We ran DFT-PBEsol on rhombohedral Y$_2$Rh$_3$Ge (space group R$\bar{3}$m) and found that its lattice constant a is 5.514 Å and its lattice constant c is 11.7944 Å. In the lab, it shows a = 5.552, c = 11.82 Å (X-ray diffraction).
We ran DFT (r2SCAN) on orthorhombic LaNiIn$_4$ (space group Cmcm) (cell edges ordered a < c < b) and found that its lattice constant a is 4.500 Å, its lattice constant b is 16.950 Å and its lattice constant c is 7.237 Å. Experiment gives it a = 4.482, b = 16.895, c = 7.221 Å (diffraction, on the paper's own axes).
We ran DFT (LDA) on Li+Ga co-substituted ZnO in the zinc blende structure (cation site fractions: Li 4.17%, Ga 4.17%) (fully relaxed Zn$_{44}$Li$_2$Ga$_2$O$_{48}$ supercell, one special quasi-random structure) (remark: not checked against measurements) and found that its lattice constant a is 4.483 Å.
When orthorhombic Pca2_1 HfO$_2$ doped with Sn on 3.12% of the cation sites, with uncompensated vacancies on 3.12% of the O sites (fully relaxed Hf$_{31}$SnO$_{62}$ supercell, one special quasi-random structure) is calculated with DFT (LDA) (remark: not checked against measurements), the lattice constant a is 5.187 Å, the lattice constant b is 4.970 Å and the lattice constant c is 5.005 Å.
When a periodic (001) heterostructure of rutile-structured TiO$_2$ and HfO$_2$ (5/1 cation-plane sequence, zero-stress C2/m structure, ideal rutile axis convention, a ≤ b) is calculated with r2SCAN+rVV10 (remark: not checked against measurements; the rutile cell can't hold a distortion that may lower it), the lattice constant a is 4.628 Å, the lattice constant b is 4.628 Å, the lattice constant c is 3.000 Å, the volume per formula unit is 32.12 Å³ and the largest deviation of a cell angle from 90° is 0.5 degrees.
We ran r2SCAN+rVV10 on polar orthorhombic (Pca21) Hf0.5Zr0.5O2 with Te on 6.25% of the cation sites (stress-free, one quasi-random Hf15Zr15Te2O64 cell) (remark: not checked against measurements) and found that its lattice constant a is 5.276 Å, its lattice constant b is 5.055 Å and its lattice constant c is 5.074 Å.
When ZnO in the flat-layer P6_3/mmc-type hexagonal structure (planarity imposed), 16.7% of cation sites occupied by Mg (epitaxially strained to the (0001) plane of the wurtzite phase at -1% biaxial strain, single Zn$_{40}$Mg$_8$O$_{48}$ SQS) is calculated with r2SCAN+rVV10 (remark: not checked against measurements), the lattice constant a is 3.199 Å and the lattice constant c is 4.749 Å.
When perovskite SrTiO3 ((001) film at 0% biaxial strain, space group P1, pseudocubic axes a ≤ b) is calculated with DFT (LDA) (remark: not checked against measurements; its symmetry isn't settled), the lattice constant a is 3.854 Å, the lattice constant b is 3.854 Å, the lattice constant c is 3.866 Å, the volume per formula unit is 57.40 Å³, the mean bond angle at the anions that join octahedra is 171.3 degrees and the largest deviation of a cell angle from 90° is 0.1 degrees.
We ran r2SCAN+rVV10 on polar orthorhombic Hf$_{0.5}$Zr$_{0.5}$O$_2$ (space group 29) with cation-site Sr at 3.12% and compensating O vacancies on 1.56% of the O sublattice ((001) film, in-plane biaxial strain +1%, a single quasi-random Zr$_{16}$Hf$_{15}$SrO$_{63}$ configuration) (remark: not checked against measurements) and found that its lattice constant a is 5.314 Å, its lattice constant b is 5.097 Å and its lattice constant c is 5.056 Å.
We ran DFT-PBEsol on Zn-Ti co-doped wurtzite AlN with 8.33% Zn and 8.33% Ti on the cation sites ((0001) film, in-plane biaxial strain -2%, a single quasi-random Al$_{40}$Zn$_4$Ti$_4$N$_{48}$ configuration) (remark: not checked against measurements) and found that its lattice constant a is 3.082 Å and its lattice constant c is 5.065 Å.
When Pd2Al (space group Pnma) (axes b < a < c) is calculated with DFT (r2SCAN), the lattice constant a is 5.419 Å, the lattice constant b is 4.076 Å and the lattice constant c is 7.792 Å.
We ran DFT-PBEsol on polar orthorhombic Hf$_{0.5}$Zr$_{0.5}$O$_2$ (space group 29) with cation-site Sr at 9.38% and compensating O vacancies on 4.69% of the O sublattice (fully relaxed Zr$_{15}$Hf$_{14}$Sr$_3$O$_{61}$ supercell, one special quasi-random structure) (remark: not checked against measurements) and found that its lattice constant a is 5.260 Å, its lattice constant b is 5.086 Å and its lattice constant c is 5.140 Å.
We ran DFT (LDA) on zinc blende Zn0.67Mg0.33O with Ti on 2.08% of the cation sites and compensating vacancies on 2.08% of the cation sites (stress-free, one quasi-random Zn30Mg16TiO48 cell) (remark: not checked against measurements) and found that its lattice constant a is 4.502 Å.
We ran DFT (r2SCAN) on cation-deficient wurtzite AlN with 2.08% of cation sites vacant to compensate Zr on 6.25% of cation sites (fully relaxed Al$_{44}$Zr$_3$N$_{48}$ supercell, one special quasi-random structure) (remark: not checked against measurements) and found that its lattice constant a is 3.153 Å and its lattice constant c is 4.965 Å.
We ran r2SCAN+rVV10 on polar orthorhombic ZrO$_2$ (space group 29) with cation-site Ga at 6.25% and compensating O vacancies on 1.56% of the O sublattice ((111) film, in-plane biaxial strain 0%, a single quasi-random Zr$_{30}$Ga$_2$O$_{63}$ configuration) (remark: not checked against measurements) and found that its lattice constant a is 5.264 Å, its lattice constant b is 5.050 Å and its lattice constant c is 5.071 Å.
We ran DFT-PBEsol on a (101) superlattice of rutile TiO2 and SiO2 (1 and 3 cation planes in turn, stress-free, space group P21, the ideal rutile cell's axes) (remark: not checked against measurements) and found that its lattice constant a is 4.267 Å, its lattice constant b is 4.286 Å, its lattice constant c is 2.774 Å, its volume per formula unit is 25.36 Å³ and its largest deviation of a cell angle from 90° is 0.6 degrees.
When wurtzite BeO with Mg on 16.7% of the cation sites (stress-free, one quasi-random Be40Mg8O48 cell) is calculated with hybrid DFT (HSE06) (remark: not checked against measurements), the lattice constant a is 2.790 Å and the lattice constant c is 4.460 Å.
When zb-AlN:Er with Er on 33.3% of cation sites (fully relaxed Al$_{32}$Er$_{16}$N$_{48}$ supercell, one special quasi-random structure) is calculated with DFT (r2SCAN) (remark: not checked against measurements), the lattice constant a is 4.643 Å.
We ran DFT-PBEsol on the rutile modification of TiO$_2$ ((100) film strained 50% of the way to the lattice of RhO2, space group Pnn2, the ideal rutile cell's axes) (remark: not checked against measurements) and found that its lattice constant a is 4.586 Å, its lattice constant b is 4.530 Å, its lattice constant c is 3.009 Å and its volume per formula unit is 31.26 Å³.
When wz-AlN with a cation-site Y concentration of 8.33% ((0001) film, in-plane biaxial strain +2%, a single quasi-random Al$_{44}$Y$_4$N$_{48}$ configuration) is calculated with DFT (LDA) (remark: not checked against measurements), the lattice constant a is 3.212 Å and the lattice constant c is 4.905 Å.
When rock salt Al0.75Sc0.25N with Lu on 4.17% of the cation sites (stress-free, one quasi-random Al34Sc12Lu2N48 cell) is calculated with DFT-PBEsol (remark: not checked against measurements), the lattice constant a is 4.207 Å.
When wz-Al$_{0.83}$Sc$_{0.17}$N with a cation-site Gd concentration of 2.08% (fully relaxed Al$_{39}$Sc$_8$GdN$_{48}$ supercell, one special quasi-random structure) is calculated with r2SCAN+rVV10 (remark: not checked against measurements), the lattice constant a is 3.192 Å and the lattice constant c is 5.027 Å.
When polar orthorhombic (Pca21) Hf0.5Zr0.5O2 with Ga on 3.12% of the cation sites and F on 1.56% of the anion sites (stress-free, one quasi-random Zr16Hf15GaO63F cell) is calculated with DFT (LDA) (remark: not checked against measurements), the lattice constant a is 5.199 Å, the lattice constant b is 4.992 Å and the lattice constant c is 5.012 Å.
When Al5W (space group P6322) is calculated with DFT (r2SCAN), the lattice constant a is 4.869 Å and the lattice constant c is 8.834 Å.